HSE06 gives a neutral H vacancy in HCoO2 (space group R-3m) (64-atom cell) (remark: doubtful: the cell's symmetry or starting geometry may have kept it from a lower structure) a calculated widest gap near the Fermi level of 2.421 eV, a calculated gap between filled and empty levels of 1.285 eV and a largest spin moment on one atom of 0.325 μB.

HSE06 predicts that a sheet of Bi5SbS3Te6 has a calculated widest gap near the Fermi level of 1.128 eV and a calculated gap between filled and empty levels of 1.128 eV.

TASK predicts that C (space group Fd-3m) has a calculated widest gap near the Fermi level of 4.314 eV and a calculated gap between filled and empty levels of 4.314 eV. Measurements on it find a band gap of 5.5 eV (diamond, 300 K).

r2SCAN+rVV10 predicts that the point defect In_Cd in CdPbI4 (space group C2/m) (1 in 6) (remark: doubtful) has a calculated widest gap near the Fermi level of 0.955 eV.

r²SCAN predicts that the neutral point defect V_S (site 2 of 2) in ordered CdS0.5Se0.5 (space group Cm) (32-atom cell) has a calculated widest gap near the Fermi level of 1.694 eV and a calculated gap between filled and empty levels of 1.694 eV.

r2SCAN+rVV10 gives the point defect Fe_Ag in AlAgO2 (space group P63/mmc) (1 in 8) a calculated widest gap near the Fermi level of 0.205 eV. In experiments on undoped AlAgO2 (Pna21), the band gap is 2.83 eV.

DD-r2SCANH gives Hg substituting for Na (site 1 of 2) in Na2LiIrCl6 (space group R3) (1 in 8) (remark: doubtful) a calculated widest gap near the Fermi level of 2.755 eV.

DD-PBE0 gives the neutral point defect V_Ga (site 2 of 3) in ordered Ga0.75Al0.25N (space group R3m) (32-atom cell) a calculated widest gap near the Fermi level of 1.573 eV, a calculated gap between filled and empty levels of 1.573 eV, a net spin moment of the cell of 3 μB and a largest spin moment on one atom of 0.674 μB. Measurements on Ga0.75Al0.25N (alloy) find an optical gap of 4.2 eV (film, nanostructure, 10 K, approximate absorption edge, waveguide layer in GaN quantum dot heterostructure, photoluminescence excitation).